Simulation summary

Calculations on NbO2 (space group P21/c) with r2SCAN yield a magnetic moment per atom of 0.00 μ_B/atom.
Calculations on marcasite FeTe2 (space group Pnnm) with r2SCAN yield an isotropic average of the lattice thermal conductivity tensor at 300 K without isotopic disorder (phonon Boltzmann equation, r2SCAN meta-GGA) of 19.80 W m-1 K-1, a r2SCAN BTE 4ph share of heat-carrying phonon scattering at T = 300 K of 3 % and a bulk-normalised phonon thermal conductivity κph/κph,bulk at grain size d = 50 nm and T = 300 K (r2SCAN) of 41 %.
With r2SCAN, quasi-harmonic to first order, we obtain for ε-SnAg3 a mean linear thermal expansion coefficient at 300 K from r2SCAN of 23.9 ×10⁻⁶ K⁻¹, a r2SCAN Grüneisen parameter γ at 300 K of 2.85 and an αV BT (300 K, r²SCAN) of 6.19 MPa/K. When SnAg3 (Pmmn) is measured, the linear thermal expansion coefficient is 22.2 10⁻⁶/K (289 to 509 K).
With optB86b-vdW, we obtain for Bi2HgPo4 (space group R-3m) a heat of formation of -0.07 eV/atom.
Calculations on BaTl2S2 (space group R-3m) with r2SCAN yield a magnetic moment per atom of 0.00 μ_B/atom.
Calculations on cotunnite-type SnCl2 with optB86b-vdW yield a volume of 25.9 Å^3/atom. In the lab, it shows a volume of 26.49 Å³/atom (diffraction).
With r2SCAN, we obtain for NaBO2 (space group P21/c) a magnetic moment per atom of 0.00 μ_B/atom.
With DD-r2SCANH with spin-orbit coupling, we obtain for NaNbSiO5 (space group Cc) a computed Eg of 6.18 eV.
With r2SCAN, we obtain for Bi2Mn2Ba (space group I4/mmm) a heat of formation of -0.55 eV/atom.
Calculations on Rb2PdTe2 (space group Immm) with r2SCAN yield a high-frequency relative permittivity of 6.65.
With r2SCAN+rVV10, we obtain for LiScCl4 (space group P2/m) a volume of 22.4 Å^3/atom.
With HSE06, of the electrons alone, at long wavelengths, we obtain for CsClF4 (space group I4/mcm) a double refraction of 0.099 and a refractive index n of 1.453.